Calculations on TiN (space group P63/mmc) with DFT (PBEsol) yield a density of states within about 0.2 eV of the Fermi level of 0.455 states/eV per atom.
With MACE-MPA-0 (machine-learned potential), we obtain for Au3Cu2Ag3 (space group P-4m2) (-1.5% biaxial strain in the (001) plane) a volume of 16.5 Å³/atom.
With DFT-LDA, we obtain for a sheet of CdSeMoO6 (+0.5% biaxial strain in its plane) an electron affinity of 5.59 eV.
With PET-OMat-S (machine-learned potential), we obtain for GdBi2O4I (space group P4/mmm) (at 2 GPa) a volume of 18.7 Å³/atom. As measured, GdBi2O4I (P4/mmm) at ambient pressure has a volume of 18.45 Å³/atom (diffraction).
Calculations on CdZnSiO4 (space group Pmma) with DFT (PBE) yield a volume of 11.4 Å³/atom.
With DFT (PBEsol), we obtain for Cu2InAlS4 (space group I-4) a density of 4.275 g/cm³, a mean distance to the nearest neighbour of 2.299 Å, a lattice constant a of 5.360 Å, a lattice constant c of 10.74 Å and a mean distance from the S site to its 4 nearest neighbours of 2.325 Å.
With DFT (PBEsol), we obtain for TiTaCSi (space group R3m) a volume of 13.3 Å³/atom.
With r²SCAN+rVV10, we obtain for HS (space group F-43m) a density of states within about 0.2 eV of the Fermi level of 0.492 states/eV per atom, a mean Fermi velocity of 6.873 10⁵ m/s and an energy relative to the P41212 structure of 988.7 meV/atom.